Calculated properties

vdW-DF-cx predicts that La2OSe2 [Pnma, no. 62] (remark: doubtful: it includes the strain energy of another functional's geometry) has a formation energy of -2.7 eV per atom.

DFT-LDA gives brownmillerite barium indate (remark: doubtful: it includes the strain energy of another functional's geometry) a formation energy of -2.3 eV per atom.

PBE+D3(BJ) gives an atomically thin sheet of SnHfS2Se2 [P2/m, no. 10] (number of layers: 1) a formation energy of -0.9 eV per atom.

PBE+D3 predicts that AlN (aluminum nitride) (remark: doubtful: it includes the strain energy of another functional's geometry) has a formation energy of -1.6 eV per atom. In the lab, AlN (P63mc) shows a formation enthalpy of -318 kJ/mol, or -1.65 eV/atom (298 K, Kubaschewski thermochemical tables).